Mg2Cd2ZnTe5 (space group Cm), Se substituting for Te (site 1 of 5), 1 in 15 by DSH → calculated widest gap near the Fermi level 2.317 eV, calculated gap between filled and empty levels 2.317 eV
Co6Fe5Mn (space group Immm), neutral iron vacancy defect (site 2 of 3), 24-atom cell by r2SCAN → mean outward shift of the defect site's first shell of neighbours -0.022 Å, largest shift of a host atom 0.029 Å
Cu2MgSe3SiTe(010) surface (space group Cm), 4.1 Å film by HSE06 → electron affinity 3.4 eV
BiIn2P (space group I-42d), bismuth-site arsenic, 1 in 8 by r2SCAN → substitution energy -0.5 eV
Ge2PdPt5Si (space group Amm2) by HSE06 (remark: doubtful: the k-mesh, or the interpolation on it, may be too coarse) → density of states within about 0.2 eV of the Fermi level 0.190 states/eV per atom
PtRu6 (space group C2/m), neutral platinum vacancy defect, 35-atom cell, Ru-rich by r²SCAN+SOC (remark: doubtful: it includes the strain energy of another functional's geometry) → defect formation energy 3.0 eV
AlCoTi (space group I4mm), titanium-site niobium, 1 in 9 by HSE06 → density of states within about 0.4 eV of the Fermi level 0.603 states/eV per atom
C4Hf2TiW(11-20) surface (space group R3m), 7.9 Å film by HSE06 → density of states within about 0.2 eV of the Fermi level 0.199 states/eV per atom
TiSn2PtS8 (space group P2/m), neutral S vacancy (next to 2 Sn and 1 Ti), 24-atom cell by r²SCAN+D3(BJ) → mean outward shift of the defect site's first shell of neighbours 0.069 Å, largest shift of a host atom 0.338 Å
Ba3MnO9Sn2 (space group P-3m1), tin-site niobium, 1 in 4 by SOGGA (remark: doubtful: it includes the strain energy of another functional's geometry) → substitution energy -4.3 eV
CoMo2Ni2Si4 (space group Imm2) by vdW-DF2 → energy of formation 0.0 eV/atom
AgSr5Zn4(101) surface (space group P4/mmm), 7.5 Å film by PBEsol → surface energy 0.7 J/m2
Zr3ZnO (space group Cmcm), (110) surface, 12.9 Å film by BEEF-vdW → density of states within about 0.2 eV of the Fermi level 0.833 states/eV per atom
GaGeMn (space group I4/mmm) by HSE06 → density of states within about 0.2 eV of the Fermi level 0.286 states/eV per atom, spin polarisation near the Fermi level -24.88 %, largest spin moment on one atom 3.800 μB; vs experimental value: GaGeMn (Cu2Sb type, P4/nmm): ordered moment = 1.66 μB (for Mn, M(I) site)
C2InSiTi4(11-20) surface (space group P-6m2), 6.1 Å film by PBEsol → density of states within about 0.2 eV of the Fermi level 0.682 states/eV per atom
ZrTiI4, sheet by HISS → ionization energy 4.4 eV
PdNi3 (space group R-3m) by PBEsol → lowest optical phonon at the zone centre (negative if imaginary) 83.16 cm⁻¹
Br6Hg3Se2Zr (space group P21/c) by MACE-MPA-0 (machine-learned potential) → volume 33 Å³/atom; vs experimental value: volume = 29.88 Å³/atom (diffraction)
Ni2V2O7 (nickel pyrovanadate) (space group C2/m) by r2SCAN (remark: doubtful) → hole mass (harmonic mean over directions) 1.210 m_e
Zr2C (dizirconium carbide) (space group P-3m1) by PBEsol → density of states within about 0.4 eV of the Fermi level 0.828 states/eV per atom
MgCoAs (space group Pnma), (010) surface, 9.8 Å film by HSE06 → density of states within about 0.2 eV of the Fermi level 0.402 states/eV per atom
Ag5Au6Cu(001) surface (space group Immm), 6.1 Å film by HSE06 (remark: doubtful) → density of states within about 0.2 eV of the Fermi level 0.313 states/eV per atom
Mo4TaTi(010) surface (space group Cmmm), 19.1 Å film by HSE06 → density of states within about 0.2 eV of the Fermi level 0.815 states/eV per atom
BaCa4Zn (space group P4/mmm), neutral interstitial hydrogen, 24-atom cell by HSE06 → density of states within about 0.4 eV of the Fermi level 0.871 states/eV per atom